Calculated properties

crystal & space group & theory & average volume per atom [Å³/atom] & measured \\
\hline
Al2 Ga1 In2 N6 Sc1 & #8 & PET-OMat-S (machine-learned potential) & 13 & - \\
B2 ScAg & - & DFT-PBE & 20 & volume = 19.86 Å³/atom (diffraction) \\
C4 Ge1 Si4 Sn1 & #8 & PET-OMAD-S (machine-learned potential) & 13 & - \\
Li1 Na1 O6 Ta2 & #65 & MACE-MPA-0 (machine-learned potential) & 12 & - \\
rock-salt ScN & #225 & DFT-PBEsol & 11 & volume = 11.46 Å³/atom (diffraction) \\
InScN2 & Pmmn & DFT (LDA) & 12 & - \\
ZnSe & P4/nmm & PET-OMAD-S+D3(BJ) (machine-learned potential) & 20 & ZnSe (F-43m): volume = 22.76 Å³/atom (diffraction) \\
As1 Ga1 P2 & #8 & PET-OMat-S+D3(BJ) (machine-learned potential) & 19 & - \\
As4 In8 N2 P1 Sb1 & #1 & DFT-PBEsol & 25 & - \\
AgNaTiO3 & C2/c & DFT-PBEsol & 13 & - \\
Ge1 Pt2 Si1 & #51 & DFT-PBEsol & 15 & - \\
CuAu-ordered InGaP$_2$ & - & GFN1-xTB (tight binding) & 24 & - \\
Ge4 Pb1 Si2 Sn1 & #82 & DFT-PBE & 26 & - \\
W2MoS3Se3 & Cm & vdW-DF2 & 22 & - \\
2H-Ag & - & DFT-r2SCAN & 17 & volume = 17.81 Å³/atom (diffraction) \\
Al3 In1 N10 Sc6 & #38 & PET-OMat-S (machine-learned potential) & 11 & - \\
W & - & EAM (force field) & 15 & volume = 15.85 Å³/atom (298 K, diffraction) \\
Li4 O3 S1 & #156 & DFT-PBEsol & 10 & - \\
Al1 As6 Ga4 In1 & #8 & PET-OMAD-S (machine-learned potential) & 24 & - \\
Ga5P2As2Sb & R3m & DFT-PBE & 24 & - \\
Mo3S4Te2 & Cm & PBE+D3(BJ) & 19 & - \\
Al1 Ga1 Nb6 & #200 & DFT-PBEsol & 17 & - \\
Hf1 O4 Zr1 & #7 & DFT-PBEsol & 11 & - \\
Ga1 In2 O6 Sc1 & #146 & SevenNet-0 (machine-learned potential) & 12 & - \\
Cl1 Cs1 F1 H1 & #46 & SevenNet-l3i5 (machine-learned potential) & 27 & - \\
Al2 Nb1 O8 Ta1 & #8 & DFT (LDA) & 12 & - \\
Ga1 In1 S2 & #160 & DFT (LDA) & 23 & - \\
Cd1 Mg1 O8 S2 & #38 & MACE-MPA-0 (machine-learned potential) & 12 & - \\
Cd4 Te5 Zn1 & #44 & bond-order (force field) & 33 & - \\
MgZnO2 & R3m & DFT (LDA) & 11 & - \\
hexagonal La$_2$O$_3$ & - & CHGNet 0.3.0+D3(BJ) (machine-learned potential) & 16 & La2O3 (Ia-3): volume = 18.62 Å³/atom (diffraction) \\
CsCNS & Pnma & DFT-PBEsol & 26 & volume = 26.31 Å³/atom (diffraction) \\